With PBEsol, we obtain for monoclinic MgPd₃N₃F₃ in Pm a density of states within about 0.4 eV of the Fermi level of 0.404 states/eV per atom. With PBEsol, we obtain for a (111) slab of diamond cubic Si in Fd3̄m (15.8 Å thick hydrogen-passivated film) (remark: doubtful: it includes the strain energy of another functional's geometry) a surface energy relative to the bulk and H2 molecules of 0.148 J/m². Calculations on monoclinic ordered Ba₀.₅Sr₀.₅Al₄ in C2/m with PBE+D3(BJ) (remark: doubtful: it includes the strain energy of another functional's geometry) yield a formation energy of -0.2 eV/atom. Calculations on rhombohedral LuSc₃Ga₂Al₂O₁₂ in R3 with PBEsol yield a mean electron effective mass of 0.49 m_e. With PBEsol, we obtain for the (110) surface of rock-salt LaSe in Fm-3m (10.6 Å film) a surface energy of 1.0 J/m2. Calculations on hexagonal Au-Mg compound AuMg₃ in P6₃/mmc with PET-MAD-S 1.6 (machine-learned potential) yield a volume of 19 Å³/atom. When it is measured, the volume is 19.72 Å³/atom (diffraction). With PBEsol+D3(BJ), we obtain for the (11-20) surface of wurtzite AlAs in P63mc (10.0 Å film) an electron affinity of 3.8 eV. Experiment gives AlAs (F-43m) an electron affinity of 3.5 eV (approximate value). Calculations on orthorhombic Cr-Co-Cu compound CrCoCu in Imm2 with LDA (remark: doubtful: it includes the strain energy of another functional's geometry) yield a formation energy of 0.1 eV/atom. With LDA, we obtain for a (010) slab of monoclinic titanium chromium sulfide (Ti₃Cr₃S) in Cm (11.4-Å-thick slab) (remark: doubtful) a surface energy of 1.7 J/m2. With PBE, we obtain for a (001) slab of tetragonal Ti-Ag compound Ti₂Ag in I4/mmm (11.8-Å-thick slab) a work function of 3.3 eV. With PBE, we obtain for a (001) slab of monoclinic Co-Cu compound Co₂Cu in P2/m (6.2-Å-thick slab) a net magnetic moment of 1.2 μB/atom. Calculations on a (112̄0) slab of rhombohedral ordered AlP₀.₅Sb₀.₅ in R3m (18.5-Å-thick slab) with HSE06 yield an electron affinity of 4.2 eV. With r²SCAN, we obtain for a (0001)-cut slab of SiO₂ (thickness t ≈ 7 Å) an ionization energy of 8.8 eV. Calculations on Sb substituting for Si (site 4 of 5) in TiSiC2 in Cm (10% Sb) with r²SCAN yield a lattice constant a of 26.52 Å, a lattice constant b of 3.221 Å, a lattice constant c of 5.608 Å, a mean distance from the doped site to its 4 nearest neighbours of 2.105 Å and a change in volume per atom of 2.074 %. Calculations on neutral H at an interstitial site (Hᵢ) in rhombohedral ordered Ga₀.₅Al₁.₅O₃ in R3 (40-atom supercell) with PBEsol yield a largest shift of a host atom of 0.228 Å. Calculations on a (112̄0) slab of hexagonal ScBC in P6₃/mmc (5.8-Å-thick slab) with PBEsol yield a density of states within about 0.2 eV of the Fermi level of 0.414 states/eV per atom. Calculations on a (0001)-cut slab of Ta-Mo compound TaMo₄ (film thickness ~14 Å, {111}-oriented with respect to the parent cubic axes, W in place of the outermost Mo) with PBEsol yield a density of states within about 0.2 eV of the Fermi level of 0.702 states/eV per atom. With PET-OMat-S (machine-learned potential), we obtain for monoclinic Pd₇PtGe₄Si₄ in Pm a formation energy of -0.5 eV/atom. Calculations on a (112̄0) slab of hexagonal MoP (4.8-Å-thick slab) with PET-OMAD-S (machine-learned potential) yield a surface energy of 2.5 J/m2. Calculations on a (110) slab of rock-salt BaSe in Fm3̄m (13.9-Å-thick slab) with HSE06@PBE yield a theoretical band gap of 2.5 eV. Experiment gives bulk BaSe (Fm-3m) a band gap of 3.6 eV. With optB86b-vdW, we obtain for hexagonal ordered In₀.₅Ga₀.₅S in P6̄m2 (remark: doubtful: it includes the strain energy of another functional's geometry) a formation energy of -0.7 eV/atom. Calculations on a two-dimensional (2D) nanosheet of rhombohedral bismuth telluride (Bi₂Te₃) in R3̄m (1-layer slab) with PBE+D3(BJ) yield a mean distance to the nearest neighbour of 3.093 Å, a height between the outermost atoms of 7.575 Å and a lattice constant a of 4.350 Å. Calculations on orthorhombic rhenium molybdenum oxide (Re₂MoO₉) in Cmmm with BLYP (remark: doubtful) yield a density of states within about 0.4 eV of the Fermi level of 0.308 states/eV per atom. With PBE+D3, we obtain for a (112̄0) slab of trigonal ordered AlP₀.₅As₀.₅ in P3m1 (9.9-Å-thick slab) (remark: doubtful: it includes the strain energy of another functional's geometry) a surface energy of 0.9 J/m2. Calculations on rhombohedral cesium lead chloride (Cs₄PbCl₆) in R3̄c with HSE06@PBE yield a theoretical band gap of 5.3 eV. When it is measured, the optical gap is 4.37 eV (optical absorption). With revPBE+D3(BJ), we obtain for substitutional Ag on the Zn site (AgZn) in tetragonal strontium zinc nitride (Sr₂ZnN₂) in I4/mmm (1 out of 5) (remark: doubtful) a net spin moment of the cell of 0.320 μB and a largest spin moment on one atom of 0.067 μB. Calculations on a (110) slab of chalcopyrite ZnSnAs₂ (4.1-Å-thick slab) with WC yield an electron affinity of 4.2 eV. Calculations on the (110) surface of LiZnP in F-43m (14.2 Å film) with PBE0@PBE yield a theoretical smallest direct gap of 2.813 eV. With HSE06+D3(BJ), we obtain for a (110) slab of cubic cadmium oxide (CdO) in F4̄3m (7.2-Å-thick slab) a theoretical band gap of 1.7 eV. In the lab, bulk CdO (Fm-3m) shows an optical gap of 2.5 eV (direct). Calculations on a sheet of Janus SnSSe in P3m1 (4 layers) with r2SCAN+D3(BJ) yield a theoretical band gap of 0.7 eV. Experimentally, SnSSe (alloy, P-3m1) has a band gap of 1.59 eV (nanostructure, diffuse reflectance). With PBE, we obtain for Bi substituting for S in S in P3121 (1 in 27) a theoretical widest gap near the Fermi level of 0.879 eV and a theoretical gap between filled and empty levels of 0.710 eV. In the lab, undoped S (Fddd) shows a band gap of 2.65 eV (direct). With PET-OMat-S (machine-learned potential), we obtain for monoclinic ordered Ta₀.₆Nb₀.₄C in C2/m a formation energy of -0.6 eV/atom.